r2SCAN predicts that CaY<sub>2</sub>Pd<sub>3</sub> in P-1 has a formation energy of -0.8 eV/atom. r2SCAN predicts that PbF<sub>2</sub> in Fm-3m has a bulk modulus of 77 GPa. As measured, it has a bulk modulus of 64 GPa (neutron diffraction under pressure).